DFT results

Within RS-DDH, C4H10N4O2 (P-1) (at 4 GPa) is found to have a calculated lowest direct bandgap of 8.192 eV.
NbPtPb (P-62m) was studied in PET-OMAD-S (machine-learned potential), where its lowest ω_opt(Γ) (< 0 if imaginary) equals -44.03 cm^-1.
Within AM05, monoclinic La3B2C2O2 (C2/m) is found to have a ΔEf of -1.35 eV/atom.
rhombohedral COSe (R3m) (at a pressure of 4 GPa) was studied in rVV10, where its mean atomic volume equals 17.7 Å3/atom.
Ti5Mg2 (C2/m) was studied in r2SCAN, where its N(E) within ~0.2 eV of EF equals 1.232 states/eV per atom.
rhombohedral Pt6In8Si (R-3) was studied in r2SCAN, where its N(E) within ~0.4 eV of EF equals 0.234 states/eV per atom.
tetragonal HgI (I4/mmm) (-3% equibiaxial strain in (001)) was studied in rev-vdW-DF2, where its mean atomic volume equals 33.7 Å3/atom. In experiments on unstrained HgI (I4/mmm), the volume is 34.92 Å³/atom (150 K, diffraction).
Within HSE06+D3(BJ), ZrTeHI (R3m) is found to have a conduction-band effective mass of 0.52 m_0.
Within HSE06, monoclinic Pt7NiGe4 (C2/m) (keeping the Co7NiGe4 lattice) (remark: doubtful: it relaxed to a cell whose proportions differ from the given one's by over 8%) is found to have a N(E) within ~0.4 eV of EF of 0.292 states/eV per atom.
tetragonal Sr2CaRuO6 (I4/m) was studied in HSE06, where its lowest ω_opt(Γ) (< 0 if imaginary) equals -48.01 cm^-1.
Within SevenNet-0 (machine-learned potential), monoclinic Sr2ZrPbO6 (C2/m) is found to have a ΔEf of -2.50 eV/atom.
Within LDA, monoclinic C12H8AgN5O3 (C2) (at a pressure of 1.5 GPa) is found to have a conduction-band effective mass of 2.09 m_0.
Within MACE-MPA-0 (machine-learned potential), LaFe2Pb (P63/mmc) is found to have a G_VRH of 19.43 GPa, a polycrystalline Young's modulus (Hill) of 52.12 GPa, a C11 of 119.5 GPa, a C12 of 88.18 GPa, a C13 of 19.75 GPa and a C33 of 61.94 GPa.
cubic PuAl3 (Pm-3m) was studied in PBEsol+SOC (remark: not the ground state), where its magnetic moment equals 1.18 μB/atom.
Within MACE-MPA-0 (machine-learned potential), trirutile MgBi2O6 (-1% equibiaxial strain in (001)) is found to have a total energy per atom referenced to zero strain of 1.548 meV atom⁻¹ and a mean biaxial stress (tension positive) of -1.875 GPa.
orthorhombic Ti2Au3 (Cmcm) was studied in HSE06, where its calculated electronic band gap equals 0.00 eV.
PdIn3 (Pmmn) was studied in PET-OMat-S (machine-learned potential), where its ΔEf equals -0.22 eV/atom.
RbCuZnS2 (Cmme) was studied in PBEsol, where its ΔEf equals -0.77 eV/atom.
Within HSE06, trigonal PtTl2F6 (P-3m1) (-3% [1-100] uniaxial strain) is found to have an energy at which optical absorption first reaches 10 per micrometre of 4.009 eV, a R(589 nm) of 9.823 %, a real refractive index (589 nm) of 1.913, a k (589 nm) of 0.000, a real refractive index (193 nm) of 2.292 and a k (193 nm) of 0.066.
Within PBEsol, trigonal PbCd3SSe3 (P3m1) is found to have a ΔEf of -0.48 eV/atom.
Within CHGNet 0.3.0 (machine-learned potential), Au2Co2TeO6 (C2/m) (+3% biaxial strain in the (010) plane) is found to have a total energy per atom referenced to zero strain of 9.053 meV atom⁻¹ and a mean biaxial stress (tension positive) of 3.447 GPa.
tetragonal YOBr (P4/nmm) was studied in optB88-vdW, where its conduction-band effective mass equals 0.69 m_0.
Within PET-MAD-S 1.6 (machine-learned potential), tetragonal Sr2Pd4As3Bi (P-4m2) is found to have a mean atomic volume of 21.2 Å3/atom.
ZnS (P3m1) (at 6 GPa) was studied in r2SCAN+D3(BJ)-ATM, where its mean atomic volume equals 18.1 Å3/atom. In the lab, ZnS (P63mc) at ambient pressure shows a volume of 19.81 Å³/atom (diffraction).
Within rev-vdW-DF2, triclinic TlHO (P-1) is found to have a N(E) within ~0.2 eV of EF of 0.497 states/eV per atom, a G_VRH of 7.73 GPa, a polycrystalline Young's modulus (Hill) of 20.45 GPa and a Poisson's ratio from the Hill-averaged bulk and shear moduli of 0.323.
Within EAM (force field), tetragonal PtCo4Al5 (P4/m) (remark: doubtful: it relaxed to a cell whose proportions differ from the given one's by over 8%) is found to have a C11 of 96.75 GPa, a C12 of 78.55 GPa, a C13 of 114.5 GPa, a C33 of 200.0 GPa and a C44 of 53.44 GPa.
Within PBEsol, L10 VPt is found to have a N(E) within ~0.2 eV of EF of 0.669 states/eV per atom, an average Fermi velocity of 4.729 10⁵ m/s, a G_VRH of 156.6 GPa, a polycrystalline Young's modulus (Hill) of 393.7 GPa, a C11 of 580.4 GPa and a C12 of 74.56 GPa.
SbAl4PAs4 (Imm2) (at 8 GPa) was studied in r2SCAN+rVV10, where its N(E) within ~0.2 eV of EF equals 0.287 states/eV per atom.
Within r2SCAN, tetragonal AgCu2GaTe4 (I-42m) (-1% equibiaxial strain in (001)) is found to have a N(E) within ~0.2 eV of EF of 0.615 states/eV per atom, a total energy per atom referenced to zero strain of 0.915 meV atom⁻¹ and a mean biaxial stress (tension positive) of -0.405 GPa.
Within DD-PBE0, monoclinic Na2CaHfTe4 (P2/m) (-1% equibiaxial strain in (010)) is found to have a calculated lowest direct bandgap of 0.996 eV.
TiNiCu2 (P21/m) (+1% biaxial strain in the (001) plane) was studied in PET-OMAD-S (machine-learned potential), where its total energy per atom referenced to zero strain equals 2.011 meV atom⁻¹ and its mean biaxial stress (tension positive) equals 2.606 GPa.
Within PBEsol, monoclinic Nb2Ni7 (C2/m) is found to have a mean atomic volume of 11.7 Å3/atom.